Calculated properties

Q: What does PET-OMat-S (machine-learned potential) give for AlCo$_{2}$Fe$_{2}$ [R-3m]?
A: The bulk modulus is 166 GPa.

Task: estimate the mBJ result for Sc$_{2}$MgSiSe$_{6}$ [R-3].
Answer: theoretical smallest direct gap 1.216 eV

Q: What does DFT-PBEsol give for Cu$_{3}$VZr$_{2}$ [P4/mmm]?
A: The density of states within about 0.2 eV of the Fermi level is 1.114 states/eV per atom, the shear modulus (Hill average) is 28.48 GPa, the Young's modulus (Hill average) is 80.09 GPa, the elastic constant C11 is 148.2 GPa, the elastic constant C12 is 134.6 GPa and the elastic constant C13 is 136.4 GPa.

Task: estimate the hybrid DFT (HSE06) result for Ca$_{2}$SiTe$_{4}$ [P2$_{1}$/m].
Answer: volume 32.2 Å³/atom

Task: estimate the PBEsol+D3(BJ) result for AgSbS [Pnma].
Answer: theoretical band gap 0.00 eV

Q: What does MACE-MPA-0 (machine-learned potential) give for Ru$_{2}$MoTi$_{3}$ [P-3m1]?
A: The elastic constant C44 is 115.7 GPa, the Poisson's ratio (Hill average) is 0.322, the longitudinal speed of sound in a polycrystal is 6.189 km/s, the transverse speed of sound in a polycrystal is 3.171 km/s and the elastic Debye temperature is 430.4 K.

Task: estimate the SevenNet-l3i5+D3(BJ) (machine-learned potential) result for SnPt2O6 [C2/m].
Answer: bulk modulus 67 GPa

Q: What does DFT (r2SCAN) give for CuCo2Al3 [I4/mmm] (+6.75% shear strain between [100] and [001])?
A: The mean distance to the nearest neighbour is 2.390 Å, the shortest distance from Al to its first shell of neighbours is 2.367 Å and the longest distance from Al to its first shell of neighbours is 2.976 Å.

Task: estimate the M06-SX result for Ga$_{4}$N$_{2}$AsSb [Pmm2].
Answer: density of states within about 0.2 eV of the Fermi level 0.107 states/eV per atom

Task: estimate the DFT (r2SCAN) result for Al$_{5}$In$_{2}$P$_{6}$As [R3m] (+1.5% (11-20) biaxial strain, out-of-plane dimension fixed).
Answer: theoretical smallest direct gap 2.124 eV

Task: estimate the PET-OMat-S (machine-learned potential) result for Cd$_{6}$PbS$_{7}$ [R3m].
Answer: volume 27.4 Å³/atom

Task: estimate the MS2 result for Ba2CdO3 [I4/mmm].
Answer: electron effective mass 0.39 m_e

Task: estimate the SCAN+rVV10 result for tetragonal SrHfO3 [I4/mcm] (+0.75% uniaxial strain along [110]).
Answer: volume 13.5 Å³/atom

Task: estimate the DFT (LDA) result for Fe$_{5}$Mn$_{2}$Ti [I4/mmm] (under 10 GPa pressure).
Answer: magnetic moment 0.30 μB/atom

Q: What does GW (G0W0 from PBE) give for Zn2SnGeO6 [R3]?
A: The theoretical smallest direct gap is 3.154 eV.

Task: estimate the MACE-MPA-0 (machine-learned potential) result for AuK$_{4}$RbAs$_{2}$ [R-3m].
Answer: formation energy -0.42 eV/atom

Q: What does N12 give for MgFe2O3 [Immm]?
A: The density of states within about 0.4 eV of the Fermi level is 0.532 states/eV per atom, the spin polarisation near the Fermi level is -72.72 % and the largest spin moment on one atom is 3.506 μB.

Task: estimate the DFT (r2SCAN) result for SnSrCu$_{2}$Se$_{4}$ [I-42m] (under 2 GPa pressure).
Answer: volume 23.9 Å³/atom

Task: estimate the hybrid DFT (HSE06) result for In7Te [Fm-3m] (+1.6% uniaxial strain along [111], other dimensions held).
Answer: energy relative to the unstrained cell 0.750 meV/atom and uniaxial stress, positive in tension 0.624 GPa

Task: estimate the HSE06+D3 result for C$_{6}$H$_{12}$Se$_{2}$ [P-1] (under 2 GPa pressure).
Answer: longest distance from C to its first shell of neighbours 1.484 Å and change in volume -14.40 %

Q: What does rVV10 give for C$_{18}$H$_{10}$S$_{2}$ [P2$_{1}$/c]?
A: The volume is 10.3 Å³/atom.
Experimentally, C18H10S2 (P21/c) has a volume of 10.55 Å³/atom (120 K, diffraction).

Task: estimate the hybrid DFT (HSE06) result for NiPbC$_{2}$O$_{6}$ [R-3m].
Answer: lattice constant a 4.950 Å, lattice constant c 16.50 Å, density 5.492 g/cm³, mean distance to the nearest neighbour 1.516 Å, shortest distance from C to its first shell of neighbours 1.281 Å and longest distance from C to its first shell of neighbours 1.281 Å

Q: What does BEEF-vdW give for Co$_{2}$Ni$_{3}$ [Cmmm]?
A: The formation energy is 0.07 eV/atom.

Task: estimate the MS-B86bl result for Zn$_{3}$Pt$_{2}$Ce [P6/mmm].
Answer: density of states within about 0.4 eV of the Fermi level 1.055 states/eV per atom, spin polarisation near the Fermi level 51.44 % and largest spin moment on one atom 0.683 μB

Task: estimate the r²SCAN+rVV10 result for TaMoTiSe$_{6}$ [P3m1].
Answer: elastic constant C33 44.28 GPa, elastic constant C44 16.19 GPa and Poisson's ratio (Hill average) 0.218

Q: What does DFT (r2SCAN) give for Al$_{3}$Ni$_{2}$CoZr$_{2}$Hf [Amm2] (+2% biaxial strain parallel to (001))?
A: The volume is 16.0 Å³/atom.

Task: estimate the HSE06+BSE result for C$_{16}$H$_{11}$IO [P1].
Answer: binding energy of the lowest direct exciton 1.720 eV and energy of the lowest bright exciton 2.208 eV

Task: estimate the r²SCAN+rVV10 result for Al$_{4}$RhCoIr [Amm2] (+2% biaxial strain parallel to (001)).
Answer: theoretical band gap 0.00 eV

Q: What does MACE-MPA-0 (machine-learned potential) give for Co3Mo2Al [P4/mmm]?
A: The elastic constant C44 is 140.9 GPa, the Poisson's ratio (Hill average) is 0.300, the longitudinal speed of sound in a polycrystal is 6.774 km/s, the transverse speed of sound in a polycrystal is 3.622 km/s and the elastic Debye temperature is 519.6 K.

Task: estimate the MACE-MPA-0 (machine-learned potential) result for BaCuSO [Pmmm].
Answer: lowest optical phonon at the zone centre (negative if imaginary) -212.9 cm⁻¹

Q: What does MACE-MPA-0 (machine-learned potential) give for SrP2PtO6 [R-3m]?
A: The formation energy is -1.80 eV/atom.

Q: What does hybrid DFT (HSE06) give for HfZrPtS6 [Cm] (remark: doubtful: it includes the strain energy of another functional's geometry)?
A: The formation energy is -1.24 eV/atom.